Computed values

## CaIn2Sb (P4/mmm)
r²SCAN results
atomic volume: 27.1 Å^3/atom

## C12H8AgN5O3 (C2)
rVV10 results
atomic volume: 10.8 Å^3/atom
experimental value: volume = 11.46 Å³/atom (293 K, diffraction)

## CuInBr4 (C2/m), -1.2% biaxial strain parallel to (100)
rev-vdW-DF2 results
atomic volume: 26.6 Å^3/atom

## Na2Al2As3 (P21/c)
r²SCAN results
atomic volume: 22.7 Å^3/atom
experimental value: volume = 22.70 Å³/atom (diffraction)

## PdNi7Si8 (Cm), +2% biaxial strain parallel to (010)
r²SCAN results
atomic volume: 12.4 Å^3/atom

## MgHg2Te3 (Cmc21)
GGA-PBEsol results
atomic volume: 34.2 Å^3/atom

## Pd5AuBi4 (Immm), under an applied pressure of 2 GPa
PET-OMat-S (machine-learned potential) results
atomic volume: 21.4 Å^3/atom

## NaAuTe2 (C2/m), +2% biaxial strain in the (001) plane
GGA-PBEsol results
atomic volume: 31.9 Å^3/atom

## SrPb5Te6 (C2/m), -1.5% biaxial strain in the (001) plane
GGA-PBEsol results
atomic volume: 33.6 Å^3/atom

## Nb5MoC3N3 (P3m1)
GGA-PBEsol results
atomic volume: 10.8 Å^3/atom

## CdSnSTe (Cm)
GGA-PBEsol results
atomic volume: 25.0 Å^3/atom

## Pt2AgNiSi4 (Pm)
r²SCAN results
atomic volume: 14.8 Å^3/atom

## Ba2ZnF6 (I4/mmm), -2% biaxial strain parallel to (110)
GGA-PBEsol results
atomic volume: 14.6 Å^3/atom

## Y6In3O2 (I4/mmm), +1.6% biaxial strain in the (001) plane
GGA-PBEsol results
atomic volume: 24.2 Å^3/atom

## C2N2S3 (Pnma), under an applied pressure of 4 GPa
HSE06+D3 results
atomic volume: 16.1 Å^3/atom
experimental value: C2N2S3 (Pnma) at ambient pressure: volume = 20.20 Å³/atom (diffraction)

## ordered AlAs0.75Sb0.25 (P-4m2)
r²SCAN results
atomic volume: 24.4 Å^3/atom

## Cs2NbI6 (Fm-3m), -2.4% biaxial strain in the (110) plane
PET-OMAD-S (machine-learned potential) results
atomic volume: 39.0 Å^3/atom

## Cu3Ag2In (C2)
optPBE-vdW results
atomic volume: 15.9 Å^3/atom

## 36H-silicon carbide
OFR2 results
atomic volume: 10.4 Å^3/atom
experimental value: volume = 10.33 Å³/atom (diffraction)

## HfPd5 (Cmmm)
HSE results
atomic volume: 15.6 Å^3/atom

## GeSi13 (Cm), ε_[010] = -0.8%, uniaxial
r²SCAN results
atomic volume: 20.2 Å^3/atom

## SiCl4 (I-43m)
r²SCAN+D3(BJ) results
remark: doubtful: two programs disagree under rev-vdW-DF2
atomic volume: 32.1 Å^3/atom

## CaTiP2O8 (C2/m)
r²SCAN results
atomic volume: 12.2 Å^3/atom

## ZrSeTe (I2_12_12_1)
r²SCAN results
atomic volume: 38.0 Å^3/atom